{"compound": "Co₆TiSi₄", "space_group": "P6̄m2", "method": "LDA", "electronic DOS in a window of about ±0.4 eV centered on the Fermi energy [states/eV per atom]": 0.761}
{"compound": "NbMoSe₄", "space_group": "R3m", "system": "external pressure of 4 GPa", "method": "r²SCAN+D3(BJ)", "electronic DOS in a window of about ±0.4 eV centered on the Fermi energy [states/eV per atom]": 0.365}
{"compound": "Hf₂Nb₃WN₆", "space_group": "Amm2", "method": "GGA-PBEsol", "electronic DOS in a window of about ±0.4 eV centered on the Fermi energy [states/eV per atom]": 0.318}
{"compound": "In2AlSe4", "space_group": "I-42m", "method": "HSE", "electronic DOS in a window of about ±0.4 eV centered on the Fermi energy [states/eV per atom]": 0.271}
{"compound": "Hf₂SnV₂S₁₀", "space_group": "P3̄m1", "system": "in the unit cell of Hf₂SnV₂Se₁₀", "method": "r²SCAN", "electronic DOS in a window of about ±0.4 eV centered on the Fermi energy [states/eV per atom]": 0.359, "spin polarisation near the Fermi level [%]": 86.63, "largest atomic spin magnetic moment [μ_B]": 1.465}
{"compound": "WMo2TiSe8", "space_group": "P3m1", "method": "r²SCAN", "electronic DOS in a window of about ±0.4 eV centered on the Fermi energy [states/eV per atom]": 0.147}
{"compound": "Cu2HgSnSe4", "space_group": "Amm2", "method": "r²SCAN", "electronic DOS in a window of about ±0.4 eV centered on the Fermi energy [states/eV per atom]": 0.294, "configurational energy (I4̄2m ordering taken as zero) [meV atom⁻¹]": 51.42}
{"compound": "Pd₁₀CdGaAs₂", "space_group": "Pmmm", "system": "+1% (100) biaxial strain", "method": "r²SCAN", "electronic DOS in a window of about ±0.4 eV centered on the Fermi energy [states/eV per atom]": 0.294, "E_strained − E_unstrained [meV atom⁻¹]": 1.777, "mean in-plane normal stress in the tension-positive convention [GPa]": 1.757}
{"compound": "HfSi₆C₃Ge₄", "space_group": "Cm", "method": "r²SCAN", "electronic DOS in a window of about ±0.4 eV centered on the Fermi energy [states/eV per atom]": 0.203}
{"compound": "Si₇C₆Ge", "space_group": "R3m", "method": "LDA", "electronic DOS in a window of about ±0.4 eV centered on the Fermi energy [states/eV per atom]": 0.140}
{"compound": "L12 PtNi₃", "space_group": "Pm3̄m", "system": "ISPIN = 1", "method": "HSEsol", "electronic DOS in a window of about ±0.4 eV centered on the Fermi energy [states/eV per atom]": 0.974}
{"compound": "AlBNAs", "space_group": "P3m1", "system": "on the lattice of AlBNP", "method": "r²SCAN", "electronic DOS in a window of about ±0.4 eV centered on the Fermi energy [states/eV per atom]": 0.182}
{"compound": "CuWS₄", "space_group": "P2/c", "method": "r²SCAN+SOC", "electronic DOS in a window of about ±0.4 eV centered on the Fermi energy [states/eV per atom]": 0.477}
{"compound": "VWMn₄", "space_group": "P3̄m1", "method": "HSE", "electronic DOS in a window of about ±0.4 eV centered on the Fermi energy [states/eV per atom]": 0.778}
{"compound": "Pb₃Si₄C₂Ge₅", "space_group": "R3m", "system": "in the unit cell of Sn₃Si₄C₂Ge₅", "method": "LDA", "electronic DOS in a window of about ±0.4 eV centered on the Fermi energy [states/eV per atom]": 0.197}
{"compound": "Co₆Ga₅Ge", "space_group": "Cmmm", "system": "ferromagnetic", "method": "LDA", "electronic DOS in a window of about ±0.4 eV centered on the Fermi energy [states/eV per atom]": 0.667, "spin polarisation near the Fermi level [%]": 9.22, "largest atomic spin magnetic moment [μ_B]": 0.264}
{"compound": "Mg₂V₃O₈", "space_group": "C2/m", "system": "-3% (001) biaxial strain", "method": "WC", "electronic DOS in a window of about ±0.4 eV centered on the Fermi energy [states/eV per atom]": 0.311, "spin polarisation near the Fermi level [%]": 49.50, "largest atomic spin magnetic moment [μ_B]": 0.734}
{"compound": "Ca₂CuFeO₃Se", "space_group": "P4/nmm", "measured": "Ca2CuFeO3Se (P-42m): ordered moment = 4.02 μB (for Fe, 8 K, neutron powder diffraction)", "method": "optPBE-vdW", "electronic DOS in a window of about ±0.4 eV centered on the Fermi energy [states/eV per atom]": 0.402, "spin polarisation near the Fermi level [%]": -59.80, "largest atomic spin magnetic moment [μ_B]": 3.348}
{"compound": "Mo₂WCo₅Ni₄", "space_group": "Pmm2", "system": "external pressure of 4 GPa", "method": "TM", "electronic DOS in a window of about ±0.4 eV centered on the Fermi energy [states/eV per atom]": 1.138}
{"compound": "TaWRh4Ni2", "space_group": "Amm2", "method": "r²SCAN", "electronic DOS in a window of about ±0.4 eV centered on the Fermi energy [states/eV per atom]": 0.615}
{"compound": "Fe₃Co₃PdNi₅", "space_group": "Pmm2", "method": "LDA", "electronic DOS in a window of about ±0.4 eV centered on the Fermi energy [states/eV per atom]": 0.993, "spin polarisation near the Fermi level [%]": -41.07, "largest atomic spin magnetic moment [μ_B]": 2.724}
{"compound": "UPdSb₂", "space_group": "P4/nmm", "system": "+3% (001) biaxial strain", "method": "r²SCAN", "electronic DOS in a window of about ±0.4 eV centered on the Fermi energy [states/eV per atom]": 0.664, "largest atomic spin magnetic moment [μ_B]": 2.349}
{"compound": "TaNb₃Ni₈Cu₄", "space_group": "Fmm2", "system": "external pressure of 5 GPa", "method": "MS0", "electronic DOS in a window of about ±0.4 eV centered on the Fermi energy [states/eV per atom]": 0.542}
{"compound": "Sb₃Ga₃N₅As", "space_group": "P3m1", "method": "HSE06+D3(BJ)", "electronic DOS in a window of about ±0.4 eV centered on the Fermi energy [states/eV per atom]": 0.152}
{"compound": "Fe₁₀SnPb", "space_group": "C2/m", "method": "GGA-PBEsol", "electronic DOS in a window of about ±0.4 eV centered on the Fermi energy [states/eV per atom]": 0.889, "spin polarisation near the Fermi level [%]": -8.35, "largest atomic spin magnetic moment [μ_B]": 2.487}
{"compound": "AuCu₂GaTe₄", "space_group": "Amm2", "method": "HSE", "electronic DOS in a window of about ±0.4 eV centered on the Fermi energy [states/eV per atom]": 0.340}
{"compound": "MgTiRh4Zn2", "space_group": "P4/mmm", "system": "P4/mmm order with 100% unlike pairs", "method": "r²SCAN+SOC", "electronic DOS in a window of about ±0.4 eV centered on the Fermi energy [states/eV per atom]": 0.387}
{"compound": "Cu₄Ge₂SeSTe₄", "space_group": "Cm", "method": "GGA-PBEsol", "electronic DOS in a window of about ±0.4 eV centered on the Fermi energy [states/eV per atom]": 0.297}
{"compound": "Ca₃Fe₂O₅Br₂", "space_group": "I4/mmm", "system": "-4.5% (001) biaxial strain", "method": "OFR2", "electronic DOS in a window of about ±0.4 eV centered on the Fermi energy [states/eV per atom]": 0.365, "spin polarisation near the Fermi level [%]": -41.87, "largest atomic spin magnetic moment [μ_B]": 2.919}
{"compound": "Ca₃Cu₂O₄Cl₂", "space_group": "I4/mmm", "method": "WC", "electronic DOS in a window of about ±0.4 eV centered on the Fermi energy [states/eV per atom]": 0.148}
{"compound": "NiCo₃Si₈", "space_group": "Cmmm", "method": "LDA", "electronic DOS in a window of about ±0.4 eV centered on the Fermi energy [states/eV per atom]": 0.285}
{"compound": "Ti₄NbW₃Cu₄", "space_group": "P1̄", "system": "external pressure of 2.5 GPa", "method": "GGA-PBEsol", "electronic DOS in a window of about ±0.4 eV centered on the Fermi energy [states/eV per atom]": 0.656}